DFT (LDA) predicts that ordered Sn0.25Si0.25Ge0.5 [P3m1] has an average volume per atom of 24.7 A^3/atom.

DFT-r2SCAN predicts that Ta3Ti2C5 [I4/mmm] has an average volume per atom of 10.8 A^3/atom.

PET-OMat-S (machine-learned potential) predicts that cubic rubidium germanium iodide has an average volume per atom of 42.7 A^3/atom. Measurements on it find a volume of 43.07 Å³/atom (diffraction).

DFT-r2SCAN gives Ba2FeTaO6 [P4/mmm] (-1.5% uniaxial strain along [110]) (remark: not the ground state) an average volume per atom of 13.4 A^3/atom.

DFT-PBE gives Ag5CuIn2 [Pmm2] an average volume per atom of 18.3 A^3/atom.

EAM (force field) predicts that L12 NiAu3 [Pm-3m] (ε_[110] = +1.5%, uniaxial) has an average volume per atom of 15.6 A^3/atom.

DFT (LDA) predicts that AuCrC2O6 [R-3] has an average volume per atom of 10.2 A^3/atom.

rigid-ion Morse (force field) predicts that MgZn5O6 [R3] (+1% equibiaxial strain in (0001)) has an average volume per atom of 11.8 A^3/atom.

MACE-MPA-0 (machine-learned potential) gives TiMoNb3Ru5 [Pm] (ε_[100] = +1%, uniaxial) an average volume per atom of 15.6 A^3/atom.

DFT-r2SCAN gives Ru3Rh [P-6m2] (-1.5% equibiaxial strain in (0001)) an average volume per atom of 13.3 A^3/atom.

PET-MAD-S 1.6 (machine-learned potential) gives ordered TiSi0.5Ge0.5 [C2/m] (+2% equibiaxial strain in (001)) an average volume per atom of 15.5 A^3/atom.

SevenNet-0 (machine-learned potential) gives AgIn2 [I4/mmm] (pressurized to 2 GPa) an average volume per atom of 22.3 A^3/atom. As measured, AgIn2 (I4/mcm) at ambient pressure has a volume of 22.17 Å³/atom (diffraction).

PET-MAD-S 1.6 (machine-learned potential) gives Cu6InBi [Pmm2] (-1.5% biaxial strain in the (001) plane) an average volume per atom of 14.8 A^3/atom.

DFT-PBEsol gives Hf2Zr5N7 [C2/m] (C2/m chemical order, 48% hetero-pairs) an average volume per atom of 11.7 A^3/atom.

MACE-MPA-0 (machine-learned potential) predicts that SnGeSi2O8 [Imm2] has an average volume per atom of 9.6 A^3/atom.

MACE-MPA-0 (machine-learned potential) gives ordered Ga0.75Al0.25Sb [P3m1] an average volume per atom of 29.8 A^3/atom.